First-principles data

## tantalum(III) nitride in No. 109
HSE06@PBE results
calculated band-gap energy: 1.0 eV
expt.: TaN (ε, hexagonal B35): band gap 0 eV (a metal, no gap)

## gallium(III) antimonide, (110)-cut slab, about 9 Å thick, with phosphorus in place of the outermost antimony
revPBE results
conduction band minimum below the vacuum level: 4.3 eV

## A15 Nb3Pb
GGA-PBE results
average volume per atom: 19 Å³/atom
expt.: volume 18.96 Å³/atom (diffraction)

## NaLiTa2O6 in No. 146
GGA-PBEsol results
elastic constant C33: 241.2 GPa
elastic constant C44: 78.79 GPa
maximum zone-centre phonon frequency ω_max of the modelled cell: 926.5 1/cm
Poisson's ratio ν_H in the Hill approximation: 0.224
longitudinal acoustic velocity (polycrystalline average): 5.675 km s⁻¹
transverse sound velocity v_t of the polycrystalline aggregate: 3.384 km s⁻¹

## MoSeTe in No. 187, Se_Te^0 defect, 24 atoms per supercell, pure elements as reference
rev-vdW-DF2 results
defect formation energy: -0.7 eV

## Mg8S3O5 in No. 5
DFT-LDA results
CBM effective mass: 0.32 m0

## PdAuSn8 in No. 21
revPBE results
remark: doubtful: it includes the strain energy of another functional's geometry
formation energy per atom: -0.1 eV atom⁻¹

## TaVCN in No. 8
GGA-PBE results
average DOS within approximately ±0.4 eV of the Fermi level: 0.619 states/eV per atom
mixing energy relative to TaVN2 and TaVC2 in the Pmm2 structure: -15.40 meV per atom

## Sr4Sb4Bi3P in No. 107
LAK results
remark: doubtful: it includes the strain energy of another functional's geometry
mixing energy relative to SrSbP and SrSbBi in the P4/nmm structure: 32.62 meV per atom

## Cu2ZnSnSe4 in I-42m, I substituting for Se, 1 in 20
GGA-PBEsol results
remark: doubtful: it includes the strain energy of another functional's geometry
substitution energy E_sub: 0.1 eV

## In2Al2As3Sb in No. 6
PET-MAD-S 1.6 (machine-learned potential) results
Hill shear modulus: 29.08 GPa
VRH Young's modulus: 74.71 GPa
maximum zone-centre phonon frequency ω_max of the modelled cell: 339.2 1/cm
Poisson's ratio ν_H in the Hill approximation: 0.285
theoretical Vickers hardness (H_v, empirical model): 4.390 GPa
longitudinal acoustic velocity (polycrystalline average): 4.465 km s⁻¹

## L11 NiCu (11-20) surface in No. 166, 4.9 Å thin film
DFT-LDA results
remark: doubtful: it includes the strain energy of another functional's geometry
surface energy σ: 2.6 J/m²

## chromium thiobromide in No. 59, ultrathin sheet, 1-layer-thick film
HSE results
ionization potential: 7.0 eV

## ringwoodite (dimagnesium silicate)
GGA-PBEsol results
a: 8.077 Å
mass density: 3.547 g/cm^3
mean nearest-neighbour (NN) spacing: 1.785 Å
average distance from Si to its 4 nearest neighbors: 1.673 Å
expt.: a = 8.076 Å (γ (spinel), 300 K, X-ray diffraction), density 3.559 g/cm³ (ringwoodite (γ), single crystal)

## Na5AuO2S in No. 123, Zn_Au defect, site fraction 1/4
GGA-PBE results
remark: doubtful: the moment doesn't fit the electron count, so bands are partly filled on this k-mesh
net spin magnetization integrated over the cell: 0.558 μB
maximum spin magnetic moment on a single atom: 0.041 μB

## Sc3In2N5 in No. 12
r²SCAN results
average volume per atom: 12 Å³/atom

## Ge5SiN8 in Pm, S substituting for N (site 2 of 8), 1 in 16
GGA-PBEsol results
remark: doubtful
substitution energy E_sub: 3.0 eV

## Mg3Pt2Al in No. 227
PET-OMat-S (machine-learned potential) results
formation energy per atom: -0.8 eV atom⁻¹

## ZnCdSe2 in No. 156, Ga_Zn defect (site 1 of 2), site fraction 1/8
r²SCAN results
remark: doubtful
substitution energy E_sub: 1.3 eV

## indium oxide chloride in No. 59, ultrathin sheet, 2-layer-thick film
HSE results
calculated band-gap energy: 4.0 eV

## Ba3Al2Si2 in Immm, (010) surface, 12.5 Å film
GGA-PBE results
remark: doubtful: it includes the strain energy of another functional's geometry
surface energy σ: 0.9 J/m²

## ScVGe4 in No. 22
GGA-PBEsol results
average volume per atom: 16 Å³/atom

## W3MoTe8 in Pm, Sb substituting for Te (site 8 of 8), 1 in 16
PBE+D3(BJ) results
average DOS within approximately ±0.4 eV of the Fermi level: 0.306 states/eV per atom

## Mo3Ag2 (100) surface in No. 12, 13.6 Å thin film
r²SCAN results
mean nearest-neighbour (NN) spacing: 2.522 Å
slab thickness between the outermost nuclei: 11.55 Å
shortest interatomic distance: 2.370 Å